Computed values

With PBEsol, we obtain for CaIn2PbI6 (R3, rhombohedral) a c44 of 6.16 GPa, a highest Γ-point phonon frequency of the simulation cell of 160.3 cm-1, a Poisson's ratio (Voigt–Reuss–Hill average) of 0.400, an aggregate compressional wave velocity V_P of 2.197 km s⁻¹, a transverse wave speed c_T in a polycrystalline solid of 0.898 km s⁻¹ and a Debye temperature from elastic wave velocities of 86.52 K.
With LAK, we obtain for L12 Fe3Ge (biaxial ε_∥ = +0.8%, (001) plane) a calculated band gap of 0.00 eV.
With HISS, we obtain for La6SnSiC2 (Fm-3m, cubic) a bulk modulus B_0 of 70 GPa.
Calculations on PdO2 (P6_3mc, hexagonal) (+1.5% biaxial strain parallel to (0001), zero out-of-plane strain) with M06-SX yield a calculated band gap of 3.00 eV.
With PBEsol, we obtain for BeZnSeTe (Pmm2, orthorhombic) (+3.6% strain applied along the [001] axis) a volume per atom of 22.5 Å3/atom.
As measured, unstrained NbN (P-6m2) has a volume of 10.44 Å³/atom (diffraction). With PBEsol, we obtain for WC-type NbN (biaxial ε_∥ = -3%, (10-10) plane) a volume per atom of 10.2 Å3/atom.
With r2SCAN, we obtain for Lu5In (P4/mmm) a bulk modulus B_0 of 49 GPa.
Calculations on Ag2ScF5 (Immm, orthorhombic) with PBEsol yield a CBM effective mass of 0.62 m₀.
With HSE06, we obtain for Zn2PBr (I-42d, tetragonal) a calculated band gap of 2.84 eV.
With r2SCAN, we obtain for anti-ThCr2Si2-type Gd2BiO2 (+0.5% strain applied along the [001] axis) a lowest q = 0 optical phonon frequency ν_opt (minus sign if imaginary) of 54.14 cm-1.
Calculations on In3Al2AsSb4 (R3m) (-1.5% biaxial strain in the (0001) plane) with PBEsol yield a volume per atom of 30.4 Å3/atom.
Calculations on Sc2Si4O11 (P-1, triclinic) (lattice parameters set to Al2Si4O11 values) with MACE-MPA-0+D3(BJ) (machine-learned potential) (remark: without LO-TO splitting) yield an ω_max(Γ) of 1075 cm-1.
Calculations on HfAl5 (Cmmm, orthorhombic) with HSE06 yield a density of states within about 0.2 eV of the Fermi energy of 0.430 states/eV per atom.
With HSE06, we obtain for ordered Sn0.25Si0.25Ge0.5 (Pmm2, orthorhombic) ([100] axis strained by -2.4%, remaining dimensions unchanged) an elastic strain energy of 6.518 meV atom⁻¹ and an axial stress under uniaxial loading (tensile positive) of -3.575 GPa.
With HISS, we obtain for Ba3LaO4 (C2/m) (-3% biaxial strain in the (001) plane) a calculated band gap of 0.00 eV.
Calculations on ScMnRhPt (F-43m, cubic) with HISS yield a c44 of 98.39 GPa, a max. atomic spin moment m_s of 4.411 μ_B and a Poisson's ratio (Voigt–Reuss–Hill average) of 0.335.
With MS-PBEl, we obtain for Ca2ThS4 (Cmmm, orthorhombic) (-4.5% strain applied along the [001] axis) an elastic strain energy of 16.83 meV atom⁻¹ and an axial stress under uniaxial loading (tensile positive) of -4.128 GPa.
With HSE06, we obtain for K2Li2SrP2 (R-3m, rhombohedral) a calculated band gap of 0.00 eV.
With PBEsol, we obtain for Mg3Zn2S3Se2 (R3m, rhombohedral) (external pressure of 3 GPa) a static relative permittivity of 7.6.
With r2SCAN, we obtain for TaGa2Al3 (P-4m2, tetragonal) (lattice parameters set to HfGa2Al3 values) an avg. NN distance r_NN of 2.644 Å and a ⟨d⟩ from the Ta site to its 12 NNs of 2.848 Å.
Calculations on Bi3AsS3Te3 (Pm, monoclinic) (lattice parameters set to Bi3SbS3Te3 values) with PET-OMat-S+D3(BJ) (machine-learned potential) (remark: without LO-TO splitting) yield an ω_max(Γ) of 233 cm-1.
With HSE06, we obtain for MgHgTe2 (I-42d) a formation energy from the elements of -0.65 eV atom⁻¹.
With BEEF-vdW, we obtain for KHS (P2_1/m, monoclinic) (biaxial ε_∥ = -2.4%, (001) plane) a volume per atom of 23.9 Å3/atom.
Calculations on MgTiRuIr (Imm2, orthorhombic) with AM05 yield a volume per atom of 14.3 Å3/atom.